Within HSE06, BaLaPSe [R3m] is found to have a unit-cell edge length a of 4.435 Å, a cell length c of 22.41 Å, a ρ_calc of 5.039 g/cm3, an average nearest-neighbour interatomic distance of 3.087 Å and a mean bond length at the P site for 6-fold coordination of 3.114 Å.
Within r2SCAN, Sc4RuCu2Zn [R-3m] is found to have a unit-cell edge length a of 4.595 Å and a cell length c of 22.53 Å.
Within r2SCAN, CaHg2 [P6/mmm, No. 191] is found to have a unit-cell edge length a of 4.924 Å, a cell length c of 3.615 Å, a ρ_calc of 9.653 g/cm3, an average nearest-neighbour interatomic distance of 3.018 Å and a separation of the closest pair of atoms of 2.843 Å. In the lab, it shows a = 4.887, c = 3.573 Å (cell quoted from ICSD entry 58901).
Within r2SCAN, ordered Ga0.25Al0.75P [Pmm2, No. 25] is found to have a unit-cell edge length a of 3.866 Å, a b-axis lattice constant of 7.732 Å and a cell length c of 5.466 Å.